DFT results

Au-Pd-In-Sn compound Au2PdIn3Sn6 (Cm), -1.5% equibiaxial strain in (100) by GGA-PBEsol -> V/N 24.6 Å³/atom
rock-salt GeSe (Fm-3m) by rVV10 -> V/N 23.6 Å³/atom [observed: GeSe (Pnma): volume 22.57 Å³/atom (diffraction)]
magnesium sulfide (MgS) (Fm-3m), lattice fixed to that of MgSe by GW (G₀W₀@PBE) -> theoretical electronic band gap 3.72 eV
Se (P3121), uniaxially strained by +2% along [0001], zero transverse strain by WC -> theoretical direct band gap 0.257 eV [observed: unstrained Se (P3221): smallest direct gap 1.95 eV (at an unstated temperature)]
ruthenium mercury silicide (Ru2HgSi) (P4/mmm), [110] axis strained uniaxially by +2.4% by GGA-PBEsol -> mean lateral strain ε_lat -0.795 %
barium nickel tantalum oxide (Ba3NiTa2O9) (P-3m1) by WC (remark: doubtful: it includes the strain energy of another functional's geometry) -> formation enthalpy -2.96 eV/atom
chalcopyrite AgGaS2 (I-42d), +3% (001) biaxial strain, out-of-plane dimension fixed by PBE0@PBE -> theoretical direct band gap 2.514 eV [observed: unstrained AgGaS2 (I-42d): band gap 2.7 eV (77 K, photoluminescence excitation)]
rock-salt VN by GFN1-xTB (tight binding) -> V/N 8.3 Å³/atom [observed: volume 8.77 Å³/atom (diffraction)]